Computed values

Within PET-OMat-S (machine-learned potential), Sn2CGe in P3m1 is found to have an elastic constant C44 of 31.06 GPa.
Within PET-MAD-S 1.6 (machine-learned potential), BInP2 in #156 is found to have an elastic constant C44 of 43.14 GPa, a Poisson's ratio (Hill average) of 0.271, a Vickers hardness (empirical estimate) of 7.299 GPa, a longitudinal speed of sound in a polycrystal of 5.987 km/s, a transverse speed of sound in a polycrystal of 3.356 km/s and an elastic Debye temperature of 423.2 K.
Within PET-OMat-S+D3(BJ) (machine-learned potential), Sc2O3 in P-3m1 (remark: doubtful: the cell is unstable against strain in DFT) is found to have an elastic constant C44 of 92.83 GPa.
CdHgZnTe3 in P3m1 was studied in PET-OMat-S (machine-learned potential), where its elastic constant C44 equals 13.61 GPa, its Poisson's ratio (Hill average) equals 0.314, its longitudinal speed of sound in a polycrystal equals 3.019 km/s, its transverse speed of sound in a polycrystal equals 1.571 km/s and its elastic Debye temperature equals 161.2 K.
MoO6Re in #99 (in the WMoO6 lattice) was studied in SevenNet-l3i5 (machine-learned potential), where its elastic constant C44 equals 39.32 GPa, its Poisson's ratio (Hill average) equals 0.215, its longitudinal speed of sound in a polycrystal equals 5.561 km/s, its transverse speed of sound in a polycrystal equals 3.350 km/s and its elastic Debye temperature equals 451.8 K.
cubic rhenium(VI) oxide in #221 was studied in DFT (PBEsol), where its elastic constant C44 equals 68.17 GPa, its Poisson's ratio (Hill average) equals 0.285, its longitudinal speed of sound in a polycrystal equals 7.704 km/s, its transverse speed of sound in a polycrystal equals 4.223 km/s and its elastic Debye temperature equals 590.6 K. As measured, ReO3 (Pm-3m) has a C44 of 68 GPa (ReO3 type, single crystal, 303 K, free vibration resonance), a Poisson's ratio of 0.235 (cubic, 293 K, Hill average from single-crystal elastic constants, resonance) and a Debye temperature of 327 K (cubic ReO3 type, calorimetric, specific heat).
Within PET-OMat-S+D3(BJ) (machine-learned potential), Ga2InP3 in #156 is found to have an elastic constant C44 of 34.60 GPa, a Poisson's ratio (Hill average) of 0.273, a Vickers hardness (empirical estimate) of 6.013 GPa, a longitudinal speed of sound in a polycrystal of 5.394 km/s, a transverse speed of sound in a polycrystal of 3.015 km/s and an elastic Debye temperature of 357.0 K.
rock-salt lanthanum monosulphide in #225 was studied in WC, where its elastic constant C44 equals 24.29 GPa, its Poisson's ratio (Hill average) equals 0.290, its longitudinal speed of sound in a polycrystal equals 5.133 km/s, its transverse speed of sound in a polycrystal equals 2.791 km/s and its elastic Debye temperature equals 317.7 K. In the lab, it shows a Debye temperature of 276 K (NaCl type, calorimetric, from specific heat at helium temperatures).
ClNi2P in #115 was studied in PET-OMat-S (machine-learned potential), where its elastic constant C44 equals 17.82 GPa, its Poisson's ratio (Hill average) equals 0.367, its longitudinal speed of sound in a polycrystal equals 4.726 km/s, its transverse speed of sound in a polycrystal equals 2.167 km/s and its elastic Debye temperature equals 290.4 K.
Within PET-OMAD-S (machine-learned potential), BrMgN3Zr2 in #123 is found to have an elastic constant C44 of 37.47 GPa and a Poisson's ratio (Hill average) of 0.274.
PtCoSi in P63/mmc was studied in SevenNet-l3i5 (machine-learned potential), where its elastic constant C44 equals 60.51 GPa, its Poisson's ratio (Hill average) equals 0.407, its longitudinal speed of sound in a polycrystal equals 5.289 km/s, its transverse speed of sound in a polycrystal equals 2.094 km/s and its elastic Debye temperature equals 303.3 K.
Within DFT (PBEsol), Hg2SeTe in P-4m2 (on the lattice of Cd2SeTe) (remark: doubtful) is found to have an elastic constant C44 of 16.60 GPa, a Poisson's ratio (Hill average) of 0.394, a longitudinal speed of sound in a polycrystal of 2.867 km/s, a transverse speed of sound in a polycrystal of 1.198 km/s and an elastic Debye temperature of 128.3 K.
Within SevenNet-l3i5 (machine-learned potential), N6Nb3Ti2W in #156 is found to have an elastic constant C44 of 25.72 GPa.
Within PET-OMat-S (machine-learned potential), Hf2W3N5 in P-6m2 is found to have an elastic constant C44 of 98.30 GPa, a Poisson's ratio (Hill average) of 0.296, a longitudinal speed of sound in a polycrystal of 5.793 km/s, a transverse speed of sound in a polycrystal of 3.120 km/s and an elastic Debye temperature of 467.2 K.
Within DFT (PBE), InLi3 in #225 is found to have an elastic constant C44 of 26.90 GPa, a Poisson's ratio (Hill average) of 0.254, a longitudinal speed of sound in a polycrystal of 3.807 km/s, a transverse speed of sound in a polycrystal of 2.186 km/s and an elastic Debye temperature of 274.1 K.
wurtzite indium monoarsenide in #186 was studied in DFT (PBE) (remark: doubtful), where its elastic constant C44 equals 20.00 GPa, its Poisson's ratio (Hill average) equals 0.299, its Vickers hardness (empirical estimate) equals 3.473 GPa, its longitudinal speed of sound in a polycrystal equals 3.869 km/s, its transverse speed of sound in a polycrystal equals 2.072 km/s and its elastic Debye temperature equals 223.2 K. When InAs (F-43m) is measured, the Poisson's ratio is 0.282 (isotropic average of measured elastic constants), the microindentation hardness is 380 kgf/mm², or 3.73 GPa, the longitudinal speed of sound is 4.35 km/s and the transverse speed of sound is 2.35 km/s. When InAs (sphalerite, F-43m) is measured, the Debye temperature is 249 K (0 K).